We ran optB88-vdW on a (111)-oriented surface of bcc niobium (6.7 Å film) and found that its theoretical energy band gap is 0.00 eV. When bulk Nb (Im-3m) is measured, the band gap is 0 eV (a metal, no gap). We ran DFT (LDA) on a freestanding sheet of YBiI₆ (space group R3, no. 146) (2 layers) and found that its theoretical minimum direct band gap is 2.878 eV. We ran SCAN on a (0001)-oriented surface of lonsdaleite silicon (19.1 Å film, hydrogen-capped) and found that its E_vac − E_CBM is 3.83 eV. When the (100) surface of rutile SnO2 (space group P42/mnm) (4.8 Å film) is calculated with revPBE, the ionization potential (IP) is 7.68 eV. Measurements on SnO2 (rutile, P42/mnm) find an ionisation energy of 8.5 eV. When a (110)-oriented surface of CsCl-type IrGa (space group Pm3̄m, no. 221) (10.8 Å film) is calculated with DFT (LDA), the E_surf is 1.44 J m-2. When AlGa₃N₄ (space group P4̄3m, no. 215) is calculated with DFT (LDA), the mixing enthalpy with respect to F4̄3m GaN and F4̄3m AlN is 1.277 meV atom⁻¹. We ran DFT-HSE06 on a (010)-oriented surface of MgCdZn₂S₄ (space group Cm, no. 8) (5.9 Å film) and found that its theoretical minimum direct band gap is 3.656 eV. We ran DFT-PBEsol on a neutral Sr_Al center in MgCu2-type SrAl₂ (48-atom cell, Sr-rich) (remark: doubtful) and found that its formation energy E_f is 1.05 eV. When Ga₂Al₃As₅ (space group Imm2, no. 44) is calculated with DFT-r2SCAN (remark: doubtful: it includes the strain energy of another functional's geometry), the ΔEf is -0.56 eV atom⁻¹. We ran PET-OMAD-S+D3(BJ) (machine-learned potential) on a freestanding sheet of BiSbTe₃ (space group R3m, no. 160) (2 layers) and found that its cleavage energy Ecl is 0.77 J m-2. We ran DFT-PBE on a (100)-oriented surface of Sc₃In₂N₅ (space group C2/m, no. 12) (9.3 Å film) and found that its electron work function is 5.07 eV. When a freestanding sheet of CuClBr (space group Cm, no. 8) (2 layers) is calculated with PBE+D3(BJ) (remark: doubtful), the electron work function is 6.50 eV. We ran DFT (LDA) on In₂SeS (space group Pmn2₁, no. 31) and found that its CBM effective mass is 0.30 m_e. We ran DFT-r2SCAN on a freestanding sheet of TiWTe₃S and found that its density of electronic states g(E) within roughly 0.4 eV on either side of the Fermi level is 0.457 states/eV per atom. We ran DFT-PBE on a neutral V_Ge center (site 3 of 3) in Si₂CGe (space group Cm, no. 8) (36-atom cell) and found that its density of electronic states g(E) within roughly 0.4 eV on either side of the Fermi level is 0.159 states/eV per atom. We ran PBE+D3(BJ) on a freestanding sheet of MoReS₄ (space group Pmma, no. 51) (1 layer) and found that its electron work function is 4.53 eV. When ScGa (space group Pm-3m) is calculated with DFT-r2SCAN, the density of electronic states g(E) within roughly 0.2 eV on either side of the Fermi level is 0.421 states/eV per atom and the mean Fermi speed is 4.489 10⁵ m/s. When N substituting for S (site 3 of 7) in CdS (space group R3m) (4.76% N) is calculated with DFT-PBEsol (remark: doubtful), the net spin magnetisation per cell is 0.332 μB and the maximum local spin moment is 0.093 μB. When Hf2Zr2WC5 (space group R-3m) is calculated with PET-OMat-S (machine-learned potential), the G_VRH is 176.3 GPa, the isotropic Young's modulus in the Voigt–Reuss–Hill (VRH) scheme is 427.5 GPa, the single-crystal elastic constant C11 is 478.5 GPa, the single-crystal elastic constant C12 is 130.6 GPa, the single-crystal elastic constant C13 is 138.8 GPa and the single-crystal elastic constant C33 is 455.5 GPa. When a Hf_Zr center in Zr₄H₇O (space group P4̄3m, no. 215) (1 in 8) is calculated with DFT-r2SCAN (remark: doubtful: it includes the strain energy of another functional's geometry), the substitutional energy is 0.25 eV. When a (010)-oriented surface of M'-type yttrium tantalate (10.8 Å film) is calculated with DFT-PBE (remark: doubtful: it includes the strain energy of another functional's geometry), the E_surf is 0.60 J m-2. When a Zr_Ta center in K₂TaNbO₆ (space group P4/mmm, no. 123) (1 in 4) is calculated with DFT (LDA), the substitutional energy is 1.12 eV. When Cu₃RhCo₂Al₆ (space group Cmmm, no. 65) is calculated with vdW-DF2 (remark: doubtful), the maximum local spin moment is 0.479 μB. When a Ga_Si center (site 2 of 3) in NbSi₃C₄ (space group P3m1, no. 156) (1 in 12) is calculated with DFT-r2SCAN, the substitutional energy is 1.19 eV.